Simulation summary

Formula  Symmetry  System  Method  V/N [A^3/atom]  experiment
WK₂Cl₆  Fm3̄m  at 1 GPa  PBE+D3(BJ)-ATM  24.6  -
GaTe  R3m  -  PET-MAD-S 1.6+D3(BJ) (machine-learned potential)  30.3  GaTe (C2/m): volume 29.94 Å³/atom (diffraction)
TbN  Fm3̄m  +0.8% [111] uniaxial strain  PET-OMat-S (machine-learned potential)  15.2  unstrained TbN (Fm-3m): volume 15.01 Å³/atom (diffraction)
Hf2SSe3  P3m1  +1% biaxial strain in the (0001) plane  r²SCAN+rVV10  24.8  -
cubic perovskite TiPbO₃  -  at 6 GPa  MACE-MPA-0 (machine-learned potential)  12.2  TiPbO3 (P4mm) at ambient pressure: volume 12.66 Å³/atom (90 K, diffraction)
TlInP2  R3m  -1% biaxial strain in the (11-20) plane  MACE-MPA-0+D3(BJ) (machine-learned potential)  26.2  -
V10BC9  P3m1  -  GGA-PBE  10.4  -
CuSc₂SiN₄  P6̄m2  -  GGA-PBEsol  11.4  -